Calculated properties

| crystal | space group | system | theory | result | experiment |
|---|---|---|---|---|---|
| MnIrCoGe | F-43m | Sn dopant on a Ge site, Sn doping level: 25% | r2SCAN-L | mean density of states in a window of roughly ±0.4 eV centred on E_F 0.288 states/eV per atom; DOS spin polarization near E_F 88.02 %; total magnetic moment per cell 20.01 μ_B; maximum local spin moment 3.481 μ_B | - |
| Ti2Nb3N5 | C2/m | (010)-oriented surface, d_slab = 8.6 Å | DFT-r2SCAN | mean nearest-neighbour distance 2.098 Å; slab thickness between the outermost nuclei 6.964 Å; separation of the closest pair of atoms 2.014 Å | - |
| Cd3Zn2SSe4 | Cm | neutral Se vacancy (next to 3 Cd and 1 Zn), supercell size: 30 atoms | DD-PBE0 | calculated largest energy gap near the Fermi level 1.696 eV; calculated HOMO-LUMO gap 1.696 eV | - |
| V6Mo | C2/m | (100)-oriented surface, d_slab = 8.9 Å | r2SCAN+SOC | γ_surf 3.03 J m-2 | - |
| B1 BaO | - | As dopant on an O site, 1 of 16 replaced | DD-RSH-CAM | calculated largest energy gap near the Fermi level 2.335 eV; calculated HOMO-LUMO gap 0.000 eV; total magnetic moment per cell 1 μ_B; maximum local spin moment 0.388 μ_B | undoped BaO (rocksalt, Fm-3m): band gap 4.0 eV |
| ScPt4Al3 | R-3m | neutral Pt-on-Sc antisite defect, supercell size: 32 atoms | r2SCAN+SOC | mean density of states in a window of roughly ±0.4 eV centred on E_F 0.298 states/eV per atom | - |
| Y2FeIr4P3 | C222 | Co dopant on an Ir site (site 2 of 3), 1 of 12 replaced | DFT-PBEsol | mean density of states in a window of roughly ±0.4 eV centred on E_F 0.439 states/eV per atom; DOS spin polarization near E_F 9.47 %; total magnetic moment per cell 7.124 μ_B; maximum local spin moment 2.210 μ_B | - |
| MgZn5O6 | P-4m2 | Ni dopant on a Zn site (site 1 of 3), 1 of 20 replaced | DFT-r2SCAN | total magnetic moment per cell 2 μ_B; maximum local spin moment 1.644 μ_B | - |
| Bi2S3 | P31c | - | DFT-PBEsol | electron effective mass 0.22 m0 | Bi2S3 (Pnma): electron mass 0.76 m_e (polycrystal, 3.4e+19 carriers per cm³, 295 K) |
| PtCu3Zn4 | Pmma | - | SG4 | mean density of states in a window of roughly ±0.4 eV centred on E_F 0.297 states/eV per atom | - |
| Sc2PdAu | P4/mmm | (110) surface, 9.4 Å film | MS-PBEl | work function 3.38 eV | - |
| Co2Ni7 | P-31m | - | DFT-PBEsol | heat of formation 0.00 eV atom⁻¹ | - |